{"compound": "Ni2GeSi", "space_group": "P4/nmm", "method": "r²SCAN", "mean atomic volume [Å³/atom]": 12}
{"compound": "WC-type ZrSe", "method": "GGA-PBEsol", "calculated electronic band gap [eV]": 0.0}
{"compound": "Ruddlesden–Popper K2SrTa2O7", "method": "rev-vdW-DF2", "calculated electronic band gap [eV]": 2.1, "experiment": "optical gap = 3.8 eV (roughly, at an unstated temperature, by diffuse reflectance, on a powder)"}
{"compound": "Ba3OsSb2O6", "space_group": "P-3m1", "method": "HSE", "calculated electronic band gap [eV]": 0.0}
{"compound": "Co2PtPd", "space_group": "Pmmm", "method": "GGA-PBEsol", "mean density of states in a window of roughly ±0.2 eV centred on E_F [states/eV per atom]": 1.161, "mean Fermi speed [10⁵ m/s]": 3.032, "spin polarization ratio near the Fermi energy [%]": -68.95, "Hill shear modulus [GPa]": 114.1, "isotropic Young's modulus in the Voigt–Reuss–Hill (VRH) scheme [GPa]": 293.8, "maximum local spin moment [μ_B]": 1.840}
{"compound": "Heusler TaCo2Al", "system": "biaxial ε_∥ = +1%, (110) plane", "method": "r²SCAN", "net spin moment [μ_B/atom]": 0.5, "experiment": "unstrained TaCo2Al (Fm-3m): saturation moment per atom = 0.375 μB"}
{"compound": "Co2NiSn", "space_group": "P4/mmm", "system": "on the lattice of Co2NiGa", "method": "HSEsol", "remark": "without LO-TO splitting", "top zone-centre optical mode [cm^-1]": 325}
{"compound": "Sr2Ca2Sb2Te", "space_group": "I4/mmm", "method": "HSE", "E_f [eV/atom]": -1.1}